First-principles data

[a Pourbaix diagram (r2SCAN+U, with tabulated energies of ions and oxides)] monoclinic SnMnO4 (P2_1/c, monoclinic): highest atomic fraction in aqueous or gaseous species (excluding O and H atoms) at pH 0 over the potential range 1.23 to 1.8 V = 50 %, volume of oxygen-bearing solid products relative to the original volume at the maximum Pourbaix decomposition energy (pH 0, 1.23 to 1.8 V) = 0.6, maximum aqueous decomposition free energy ΔG_pbx between 1.23 and 1.8 V at pH 0 = 0.16 eV atom⁻¹
[a Pourbaix diagram (r2SCAN+rVV10, with tabulated energies of ions and oxides)] MnHfO4 (P2/c): highest atomic fraction in aqueous or gaseous species (excluding O and H atoms) at pH 0 over the potential range 1.23 to 1.8 V = 100 %, volume of oxygen-bearing solid products relative to the original volume at the maximum Pourbaix decomposition energy (pH 0, 1.23 to 1.8 V) = 0.0, maximum aqueous decomposition free energy ΔG_pbx between 1.23 and 1.8 V at pH 0 = 0.17 eV atom⁻¹
[a Pourbaix diagram (r2SCAN+U, with tabulated energies of ions and oxides)] wolframite-type MoMnO4: highest atomic fraction in aqueous or gaseous species (excluding O and H atoms) at pH 0 over the potential range 1.23 to 1.8 V = 100 %, volume of oxygen-bearing solid products relative to the original volume at the maximum Pourbaix decomposition energy (pH 0, 1.23 to 1.8 V) = 0.0, maximum aqueous decomposition free energy ΔG_pbx between 1.23 and 1.8 V at pH 0 = 0.39 eV atom⁻¹
[a Pourbaix diagram (r2SCAN+U, with tabulated energies of ions and oxides)] monoclinic Nb2MnO7 (C2/c, monoclinic): highest atomic fraction in aqueous or gaseous species (excluding O and H atoms) at pH 0 over the potential range 1.23 to 1.8 V = 33 %, volume of oxygen-bearing solid products relative to the original volume at the maximum Pourbaix decomposition energy (pH 0, 1.23 to 1.8 V) = 0.8, maximum aqueous decomposition free energy ΔG_pbx between 1.23 and 1.8 V at pH 0 = 0.11 eV atom⁻¹
[a Pourbaix diagram (r2SCAN+U, with tabulated energies of ions and oxides)] monoclinic MnGeO4 (P2_1/c, monoclinic): highest atomic fraction in aqueous or gaseous species (excluding O and H atoms) at pH 0 over the potential range 1.23 to 1.8 V = 100 %, volume of oxygen-bearing solid products relative to the original volume at the maximum Pourbaix decomposition energy (pH 0, 1.23 to 1.8 V) = 0.0, maximum aqueous decomposition free energy ΔG_pbx between 1.23 and 1.8 V at pH 0 = 0.12 eV atom⁻¹
[a Pourbaix diagram (r2SCAN+U, with tabulated energies of ions and oxides)] orthorhombic Mn2BaO3 (Immm, orthorhombic): highest atomic fraction in aqueous or gaseous species (excluding O and H atoms) at pH 0 over the potential range 1.23 to 1.8 V = 100 %, volume of oxygen-bearing solid products relative to the original volume at the maximum Pourbaix decomposition energy (pH 0, 1.23 to 1.8 V) = 0.0, maximum aqueous decomposition free energy ΔG_pbx between 1.23 and 1.8 V at pH 0 = 1.45 eV atom⁻¹